{"compound": "Au-Ag-Zn-In compound AuAgZnIn", "space_group": "F-43m", "method": "PET-OMAD-S (machine-learned potential)", "ΔHf [eV per atom]": -0.08}
{"compound": "B-V2O5", "space_group": "C2/c", "method": "r2SCAN+D3(BJ)-ATM", "atomic volume [Å³ per atom]": 10.1, "measured": "V2O5 (Pmmn): volume = 12.65 Å³/atom (diffraction)"}
{"compound": "La-Y-Ag-Zn compound LaYAgZn", "space_group": "F-43m", "method": "HSE06", "ΔHf [eV per atom]": -0.31}
{"compound": "orthorhombic ZnGeN2", "space_group": "Pna2_1", "system": "+1.5% isotropic strain within the (001) plane", "method": "PBEsol", "remark": "without LO-TO splitting", "highest-frequency Γ mode without LO–TO splitting [1/cm]": 747, "measured": "unstrained ZnGeN2 (Pna21): highest zone-centre phonon = 785.9 cm⁻¹ (single crystal, polarized micro-Raman)"}